Simulation summary

crystal  symmetry  system  lab value  method  average volume per atom [A^3/atom]
RhCuAl2  P4/mmm  -  -  PET-OMat-S (machine-learned potential)  13
beta-tridymite SiO2  P63/mmc  -1% biaxial strain in the (0001) plane  unstrained SiO2 (P63/mmc): volume = 15.23 Å³/atom (diffraction)  Vashishta (force field)  17
InAl2N3  Cm  -  -  DFT-PBE  12
AuSn2Sb2  Aea2  -2% biaxial strain in the (001) plane  -  DFT-PBEsol  25
Fe3Co  R-3m  under uniaxial strain of +1% in the [11-20] direction  -  PET-OMat-S (machine-learned potential)  11
Co3PdB2  Fmm2  -1.5% uniaxial strain along [001]  -  DFT-PBEsol  9
AlTaO4 (aluminum tantalate)  Cmc21  biaxial ε∥ = -1.5%, (001) plane  unstrained AlTaO4 (C2/m): volume = 11.73 Å³/atom (diffraction)  DFT-PBEsol  12
SnGeSi3  R3m  -  -  DFT-PBEsol  23
Ge2SbInTe5  P3m1  P3m1 configuration, 10% heteroatomic pairs  -  rVV10  31
KFeF3 (potassium iron(II) fluoride)  P4/mmm  at 1.5 GPa  KFeF3 (Pm-3m) at ambient pressure: volume = 13.98 Å³/atom (diffraction)  SevenNet-0 (machine-learned potential)  14
CaGa2Si2O8  P-3c1  -  -  DFT-PBE  14
TaW3Si8  Pmmm  +1% biaxial strain in the (001) plane  -  DFT-PBE  14
monoclinic cobalt diantimonide  -  under uniaxial strain of +1% in the [100] direction  -  DFT-PBE  21
CdZnO2  P4mm  -  -  rVV10  14
Bi2SbS3  P-3m1  at 1 GPa  -  DFT (LDA)  23
HfWTi3C5  R3m  +3% uniaxial strain along [0001]  -  DFT-PBEsol  11